First-principles data

[r2SCAN] AgAlSe2 (silver aluminium diselenide) in R-3m, fixed AgAlS2 cell: calculated Eg = 1.3 eV [lab value: unstrained AgAlSe2 (I-42d): band gap = 2.55 eV]
[LDA] ordered MoSe1.75S0.25 in Cm, fixed Zr4Se7S cell: magnetization M = 0.0 μB per atom
[MACE-MPA-0 (machine-learned potential)] Hf3NbRu2 in I-4m2: polycrystalline transverse sound velocity = 2.109 km s⁻¹, Debye temperature derived from elastic moduli = 268.3 K
[PET-OMat-S (machine-learned potential)] PdNi2AgSn2 in Cmmm, +2.4% biaxial strain in the (100) plane: lowest zone-center optical phonon frequency (negative if imaginary) = 25.76 cm^-1